{"compound": "NiMoP2", "space_group": "P63/mmc", "system": "+1.2% uniaxial strain along [0001]", "method": "LDA", "volume [Å³/atom]": 13.0}
{"compound": "PbCdS2", "space_group": "P3m1", "method": "HSE06", "theoretical smallest direct gap [eV]": 2.621}
{"compound": "PdCrO2", "space_group": "C2/m", "system": "-1% biaxial strain in the (001) plane", "method": "GGA-PBEsol", "volume [Å³/atom]": 10.6}
{"compound": "platinum diantimonide", "space_group": "P-3m1", "measured": "PtSb2 (Pa-3): volume 22.28 Å³/atom (diffraction)", "method": "LDA", "volume [Å³/atom]": 22.8}